Simulation summary

Q: What does HSE06 hybrid DFT give for BeCdS4Zn2 (R3m, no. 160) (+1.5% isotropic strain within the (0001) plane)?
A: The calculated bandgap is 2.9 eV.

Task: estimate the r2SCAN meta-GGA result for Pb3SSeTe3Zn2 (Cm, no. 8).
Answer: calculated bandgap 1.0 eV

Task: estimate the r2SCAN meta-GGA result for orthorhombic BeN2Si (Pna2_1, no. 33) (under 10 GPa).
Answer: calculated bandgap 5.8 eV

Task: estimate the HSE06 hybrid DFT result for Cd4SSe2Te3Zn2 (P1, no. 1) (biaxially strained by +2% in the (100) plane, cell otherwise fixed).
Answer: calculated bandgap 1.5 eV

Task: estimate the HISS result for Bi2In2STe5 (R3m, no. 160).
Answer: calculated bandgap 0.6 eV

Task: estimate the DFT-LDA result for AlNaSe2 (C2, no. 5) (ε = +2.4% along [010], all other strain components zero).
Answer: calculated bandgap 2.4 eV

Q: What does GGA-PBEsol give for Sr2K2AsPO8 (Amm2) (on the lattice of Sr2Ag2AsPO8)?
A: The calculated bandgap is 4.2 eV.

Task: estimate the HSE06 hybrid DFT result for Sr3ZnMg3Si2 (P-62m) (on the lattice of Sr3ZnAl3Si2).
Answer: calculated bandgap 0.0 eV

Task: estimate the DSH result for BaBi2S5Sr (Cm, no. 8).
Answer: calculated bandgap 2.3 eV

Task: estimate the LDA (VWN) result for CaLiBi (I4/mmm).
Answer: calculated bandgap 0.0 eV

Task: estimate the HSE06 hybrid DFT result for pyrite-type O2Sn.
Answer: calculated bandgap 2.7 eV
As measured, O2Sn (phase not stated) has a band gap of 3.6 eV (macroscopic bulk).

Q: What does GGA-PBEsol give for Hf2Nb2CN3 (P4mm)?
A: The calculated bandgap is 0.0 eV.

Q: What does evGW@r2SCAN give for Cs3RbSr2Ca2As4 (Fmm2)?
A: The calculated bandgap is 2.3 eV.

Task: estimate the HISS result for BiMg2O6Sb (R-3, no. 148).
Answer: calculated bandgap 4.9 eV

Task: estimate the HSE06 hybrid DFT result for Cd2Pb2S3Se (R-3m, no. 166) (+1.2% shear deformation between [1-100] and [0001]).
Answer: calculated bandgap 1.2 eV

Task: estimate the optB86b-vdW result for A15 Fe (Pm-3n) (+1.2% biaxial strain in the (001) plane).
Answer: calculated bandgap 0.0 eV
Experimentally, unstrained Fe (Im-3m) has a band gap of 0 eV (a metal, no gap).

Q: What does HSE06 hybrid DFT give for AlAs2Ga3P2 (Cm, no. 8)?
A: The calculated bandgap is 2.1 eV.

Task: estimate the HSE06 hybrid DFT result for AlAsB2P2 (I-4m2, no. 119) (+3% isotropic strain within the (100) plane).
Answer: calculated bandgap 1.2 eV

Q: What does SOGGA give for AgBa2CPd (P4/mmm, no. 123)?
A: The calculated bandgap is 0.0 eV.

Task: estimate the GW (G0W0 from r2SCAN) result for Pb3Se4Sn (R-3m, no. 166).
Answer: calculated bandgap 0.4 eV

Task: estimate the rev-vdW-DF2 result for CHf2InTa (P4/mmm, no. 123).
Answer: calculated bandgap 0.0 eV

Task: estimate the HISS result for Ga5RuSc (P4/mmm, no. 123).
Answer: calculated bandgap 0.0 eV

Task: estimate the r2SCAN meta-GGA result for AuCa2P (Fm-3m, no. 225).
Answer: calculated bandgap 0.6 eV

Task: estimate the HSE06 hybrid DFT result for Ga2MgSrZn (I-4m2, no. 119).
Answer: calculated bandgap 0.0 eV